DFT results

compound & symmetry & case & method & result & experimental value \\
\hline
CrZr2O6 & P-1 & - & r²SCAN+U, harmonic & lowest q = 0 optical phonon wavenumber at the r2SCAN+U level (negative for an unstable mode) 74 1/cm; highest Γ-point phonon frequency without LO-TO splitting (r2SCAN+U) 776 1/cm; minimum phonon frequency over cell-doubling q-points calculated with r2SCAN+U (negative values indicate imaginary modes) -35 1/cm; largest imaginary phonon frequency (r2SCAN+U, reported as negative, 0 if none) -35 1/cm; phonon ω$_{max}$ (r2SCAN+U) 797 1/cm & - \\
CaZn5 & P6/mmm & (10-10) surface & r2SCAN & specific surface energy 1.04 J/m2 & - \\
Li-In compound LiIn & Fd$\bar{3}$m, cubic & - & r2SCAN & K$_0$ 39 GPa & bulk modulus 39 GPa (NaTl type) \\
In2GeSe & I-42d & - & HSE06+D3 & ω$_{max}$(Γ) in HSE06 without LO-TO splitting 259 1/cm & - \\
Zn$_2$Ge$_3$O$_8$ & P4$_3$32, cubic & - & a photodiode's simulation (drift-diffusion, with HSE06's gap and AMSET on r²SCAN's bands) & PD bandwidth 9.26 GHz; product of 3 dB bandwidth and QE 9.26 GHz; saturation current density J$_{sat}$ 919.3 A/cm²; QE (λ = 248 nm) 100 % & - \\
Ca-Mg-Bi compound CaMg$_2$Bi$_2$ & P$\bar{3}$m1, trigonal & - & r2SCAN & volume per atom 30.1 Å³ per atom & volume 29.57 Å³/atom (173 K, diffraction) \\
copper molybdenum oxide (Cu$_4$Mo$_5$O$_{17}$) & P$\bar{1}$, triclinic & - & Boltzmann equation in r²SCAN & coherence fraction κ$_C$/(κ$_P$ + κ$_C$) at 300 K from r2SCAN BTE calculations 35.16 %; mode-averaged phonon linewidth normalized by frequency at 300 K with the r2SCAN meta-GGA 4.9 % & - \\
ZnOHCl & P6$_3$mc, hexagonal & - & r²SCAN+D3 & maximum IR mode intensity 535 km/mol per formula unit; volume-normalized sum of all IR mode intensities 32.41 km/mol per Å³; fraction of the total IR intensity in the strongest line 33 %; maximum phonon frequency ω$_{max}$ at the Gamma point (no NAC) 3705 1/cm & - \\
sphalerite-type cadmium(II) selenide & - & - & HSE06 & computed direct gap E$_g$^dir 1.47 eV; D$_{calc}$ 5.48 g/cm³; energy above the convex hull of competing phases -432 meV atom⁻¹ & band gap 1.7 eV (zincblende, 300 K), density 5.66 g/cm³ (zinc blende) \\
Ca2PdPt2 & Immm & - & r2SCAN & volume per atom 20.9 Å³ per atom & - \\
lanthanum palladium germanide (LaPd$_2$Ge$_2$) & I4/mmm, tetragonal & - & r2SCAN & electrical resistivity due to phonon scattering at 300 K in the direction of highest conductivity (r²SCAN plus any spin-orbit coupling correction) 17.11 μΩ cm & - \\
YSbO4 & P-1 & - & a fit to the RPA's screening (on r²SCAN's bands) & range-separation parameter 1.43 Å⁻¹ & - \\
InGaSnO5 & P2/m & (10-2) surface & r2SCAN & ionization potential (IP) 7.42 eV & - \\
strontium copper zinc oxide (Sr$_9$Cu$_2$Zn$_4$O$_{14}$) & C2/m, monoclinic & - & r2SCAN & D$_{calc}$ 5.21 g/cm³; energy above the convex hull of competing phases 2 meV atom⁻¹; cohesive energy 4.77 eV per atom & - \\
Al$_2$SbP & I$\bar{4}$2d, tetragonal & - & r²SCAN+rVV10 & total magnetic moment per atom 0.00 Bohr magnetons per atom & - \\
CdI2-type silicon(IV) sulfide & - & temperature: 600, bands: hse06, doping: 19 & r²SCAN's bands fitted to HSE06's (with spin-orbit coupling) & E$_g$ used (HSE06+SOC, < 0 for band overlap) 2.21 eV & - \\